DFT results

crystal; space group; system; theory; remark; result; expt.
titanium chromium carbide (Ti4CrC5); R-3m; -; DFT-LDA; -; "density of states within about 0.2 eV of the Fermi level 0.311 states/eV per atom; spin polarisation near the Fermi level 2.64 %; largest spin moment on one atom 0.153 μB"; -
gallium niobium sulfide (GaNbS4); R-3m; -; PET-MAD-S 1.6 (machine-learned potential); -; volume 19 Å³/atom; -
orthorhombic lanthanum scandate; Pnma; -; GGA-PBE; doubtful; hole mass (harmonic mean over directions) 1.041 m_e; -
tantalum niobium vanadium oxide (TaNb2VO10); Pm; at a pressure of 4 GPa; PBE+U; -; volume 13 Å³/atom; -
Au2AgSn3 intermetallic; R-3c; -; SevenNet-0 (machine-learned potential); -; formation energy -0.1 eV/atom; -
HfZrO4; P-4m2; -; HSE06@PBE; -; calculated band gap 6.3 eV; -
AlGaO3; Pnma; -; DFT-LDA; -; calculated smallest direct gap 2.363 eV; AlGaO3 (alloy, R-3c): band gap 6.45 eV (film, XPS energy-loss onset)
hafnium zirconium sulfide (HfZr3S8); Pmm2; -; SevenNet-l3i5 (machine-learned potential); -; lowest optical phonon at the zone centre (negative if imaginary) 45.98 cm⁻¹; -
niobium titanium nitride (NbTiN2); R3m; -; PET-OMAD-S (machine-learned potential); without LO-TO splitting; highest zone-center phonon frequency 558 cm-1; -
In2GaAlN4; P3m1; P3m1 order with 40% unlike pairs; HSE06@PBE; -; calculated band gap 1.5 eV; -
GeWO5; I4mm; at a pressure of 20 GPa; GGA-PBEsol; -; "lattice constant a 5.010 Å; lattice constant c 7.864 Å; density 5.662 g/cm³; mean distance to the nearest neighbour 1.741 Å; mean distance from the Ge site to its 5 nearest neighbours 1.747 Å"; -
platinum tin silicide (Pt2SnSi); Pmn21; (001) in-plane biaxial strain of +2%; r²SCAN; -; calculated band gap 0.0 eV; -